Simulation summary

| Crystal | Symmetry | Method | Mean atomic volume [Å3/atom] | lab value |
|---|---|---|---|---|
| AlF6MgNa | R3, rhombohedral | DFT-r2SCAN | 11.5 | - |
| water | I41md, tetragonal | DFT-r2SCAN | 10.1 | H2O (R-3): volume = 8.32 Å³/atom (diffraction) |
| LiMoO3 | Imm2, orthorhombic | DFT-PBEsol | 10.3 | - |
| rock-salt CaTe | Fm-3m | DFT-HSE06 | 32.5 | volume = 31.93 Å³/atom (diffraction) |